Ga<sub>2</sub>NP, film with its surfaces parallel to the (110) planes, ca. 9 Å thick, in the ordered crystal's own setting, outermost P sites occupied by Sb; r²SCAN-L; calculated band gap: 1.56 eV
(010)-oriented TaNbMoP<sub>3</sub> surface (space group #8), thickness t = 9.8 Å; vdW-DF3-opt2; calculated band gap: 0.00 eV
Au2Al, (001) film, about 11 Å thick, with Ag for the outermost Au; GGA-PBEsol; calculated band gap: 0.00 eV
(001)-oriented CsIF surface (space group #139), thickness t = 10.5 Å; GGA-PBEsol; calculated band gap: 0.00 eV
KSnH (space group #40); sX-LDA; calculated band gap: 0.51 eV
NbAgGe<sub>2</sub> (space group #129); r²SCAN; calculated band gap: 0.00 eV
ErNi2Ge2 (space group I4/mmm); HSE; calculated band gap: 0.00 eV
Pt<sub>8</sub>Pd, film with its surfaces parallel to the (110) planes, ~12 Å thick ({100} of the parent cubic lattice), outermost Pt replaced by Ru; HSE; calculated band gap: 0.00 eV
Fe<sub>3</sub>Pd<sub>4</sub>Ni (space group #139); HISS; calculated band gap: 0.00 eV
(100)-oriented SrMgAg<sub>5</sub> surface (space group #119), thickness t = 3.6 Å; HISS; calculated band gap: 0.00 eV
(010)-oriented Ag<sub>2</sub>SiTe<sub>3</sub> surface (space group #44), thickness t = 6.5 Å; HSE; calculated band gap: 0.31 eV
MnSnSe<sub>4</sub> (space group #2); HSE; calculated band gap: 0.00 eV
CuAgAu<sub>2</sub>Ga<sub>4</sub>O<sub>8</sub> (space group #12); r²SCAN; calculated band gap: 0.79 eV
(10-10)-oriented Mg<sub>3</sub>Ir<sub>2</sub>CuIn<sub>3</sub> surface (space group #189), thickness t = 19.8 Å; HSE; calculated band gap: 0.00 eV
MgSc2N (space group P63/mmc), (11-20) surface, 6.4 Å film; r²SCAN; calculated band gap: 0.00 eV
(100)-oriented BaSiTe<sub>3</sub> surface (space group #2), thickness t = 5.6 Å; GGA-PBEsol; calculated band gap: 1.16 eV
Al<sub>2</sub>MoO<sub>6</sub> (space group #136); HSE; calculated band gap: 2.32 eV
(110)-oriented pyrite-type platinum dioxide surface, thickness t = 10.4 Å; HSE; calculated band gap: 1.14 eV [lab value: PtO2 (P-3m1): band gap = 1.8 eV (nanostructure, quoted from Jin et al.)]
Ta<sub>2</sub>NbRu<sub>3</sub>GeSi<sub>2</sub> (space group #38); GGA-PBEsol; calculated band gap: 0.00 eV
ZrNbSi<sub>2</sub>Bi<sub>2</sub> (space group #99); r²SCAN; calculated band gap: 0.00 eV
(11-20)-oriented MgCd<sub>2</sub>SSe<sub>2</sub> surface (space group #156), thickness t = 7.8 Å; GGA-PBEsol; calculated band gap: 1.52 eV
RhTeCl (space group C2/m), sheet, 1 layer; r²SCAN+D3(BJ); calculated band gap: 1.40 eV [lab value: bulk RhTeCl (C2/m): band gap = 0.7 eV (295 K, transmission EELS excitation onset)]
BeHg<sub>2</sub>Te<sub>3</sub> (space group #36); HSE; calculated band gap: 1.19 eV
(110)-oriented Ni<sub>2</sub>AgAl<sub>3</sub> surface (space group #123), thickness t = 4.1 Å; r²SCAN; calculated band gap: 0.00 eV
GeS2 (space group Fdd2), (100) surface, 11.9 Å film; TPSS (remark: doubtful: the cells may differ in a second way, such as a distortion that only some of them made, so their differences needn't come from the stated change); calculated band gap: 1.94 eV [lab value: bulk GeS2 (phase not stated): band gap = 3.4 eV]
TbPtP (space group #187); HSE; calculated band gap: 0.00 eV
(100)-oriented GaAl<sub>3</sub>BAs<sub>5</sub> surface (space group #44), thickness t = 7.7 Å; HSEsol; calculated band gap: 1.12 eV
(001)-oriented TaNb<sub>2</sub>Mo<sub>3</sub> surface (space group #51), thickness t = 9.6 Å; DFT-LDA; calculated band gap: 0.00 eV
Ru3RhAl4 (space group Fmmm); DFT-LDA; calculated band gap: 0.00 eV
avogadrite (potassium fluoroborate) (space group #62), (100) surface plane, thickness t = 4.3 Å; HSE; calculated band gap: 9.50 eV
(110)-oriented SrInP surface (space group #129), thickness t = 9.1 Å; HSE; calculated band gap: 0.00 eV
Pt<sub>4</sub>SnGe<sub>3</sub>Se<sub>4</sub> (space group #1); rMS-RPBEl; calculated band gap: 0.34 eV